Within r2SCAN, the Fe₂HfGe(1 1 0) surface [Fm3̄m, no. 225] (film thickness 12.5 Å) (remark: doubtful: the run may have ended in a false, metastable or unconverged electronic or spin state) is found to have a largest spin moment on one atom of 2.614 μB.
Within r2SCAN, a (112̄0) thin film of CrMgRbBr₆ (approximately 10 Å thick) is found to have a largest spin moment on one atom of 3.006 μB.
Mn₂TiS₆ [P3̄m1, no. 164] was studied in N12 (remark: doubtful: the moment doesn't fit the electron count, so bands are partly filled on this k-mesh), where its largest spin moment on one atom equals 2.767 μB.
Within r2SCAN, the Ga₃CuEu(1 0 0) surface [I4mm, no. 107] (film thickness 8.4 Å) (remark: not the ground state) is found to have a largest spin moment on one atom of 6.922 μB.
Within mBEEF, the IrRbPoO₆(112̄0) surface [P312, no. 149] (film thickness 5.5 Å) is found to have a largest spin moment on one atom of 0.308 μB.
Within r2SCAN, samarium oxyfluoride (SmOF) [Pnma, no. 62] is found to have a largest spin moment on one atom of 4.896 μB.
Within r2SCAN, the (1 0 0) face of americium oxychloride (AmOCl) [P4/nmm, no. 129] (film thickness 9.9 Å) is found to have a largest spin moment on one atom of 6.023 μB.
Within r2SCAN, Zn2MnPN4 [Fmm2] is found to have a largest spin moment on one atom of 3.470 μB.
the AuURbSe₃(1 1 0) surface [Cmcm, no. 63] (film thickness 7.9 Å) was studied in r2SCAN, where its largest spin moment on one atom equals 2.145 μB.
Within GAM, the CrLaS₃(0 0 1) surface [Pnma, no. 62] (film thickness 6.5 Å) is found to have a largest spin moment on one atom of 3.256 μB.
Na2AuCoO4 [Amm2] was studied in PBEsol (remark: not the ground state), where its largest spin moment on one atom equals 1.465 μB.
the NiMg₂O₃(112̄0) surface [P3̄m1, no. 164] (film thickness 6.0 Å) was studied in HSE06, where its largest spin moment on one atom equals 1.701 μB.
Within HSE12s, WCrN₂ [Cm, no. 8] is found to have a largest spin moment on one atom of 3.105 μB.
Within r2SCAN, ReU₃O₁₂ [Im3̄m, no. 229] is found to have a largest spin moment on one atom of 0.366 μB.
the Ti₂TaO₆(0 0 1) surface [P4₂/mnm, no. 136] (film thickness 4.5 Å) was studied in BLYP, where its largest spin moment on one atom equals 0.466 μB.
Within PBEsol, americium(II) iodide (AmI₂) [P2₁/c, no. 14] is found to have a largest spin moment on one atom of 6.628 μB.
Within SOGGA, wolframite-type nickel tungstate (remark: not the ground state) is found to have a largest spin moment on one atom of 1.536 μB. Experimentally, it has an ordered moment of 2.25 μB (single crystal, for Ni, single-crystal neutron diffraction).
Within r2SCAN, BiCu₂AgF₈ [I4̄, no. 82] is found to have a largest spin moment on one atom of 0.756 μB.
Within PBEsol, PuNa₅O₆ [C2/m, no. 12] is found to have a largest spin moment on one atom of 1.083 μB.
Within HSE12s, the MoZnF₆(112̄0) surface [R3̄, no. 148] (film thickness 10.4 Å) is found to have a largest spin moment on one atom of 1.287 μB.
Substitutional carbon on the oxygen site in fluorite ceria (3.85% C doping) was studied in PBEsol (remark: doubtful), where its largest spin moment on one atom equals 1.024 μB.
Within LDA, IrCs₂OCl₅ [Cmcm, no. 63] is found to have a largest spin moment on one atom of 0.942 μB.
Within r2SCAN, a (100) film of HfWTi2O8 (about 10 Å thick ({100} on the underlying tetragonal axes), with S for the outermost O) is found to have a largest spin moment on one atom of 0.748 μB.
Ruddlesden-Popper Al₂Sm₂SrO₇ was studied in BEEF-vdW, where its largest spin moment on one atom equals 5.063 μB.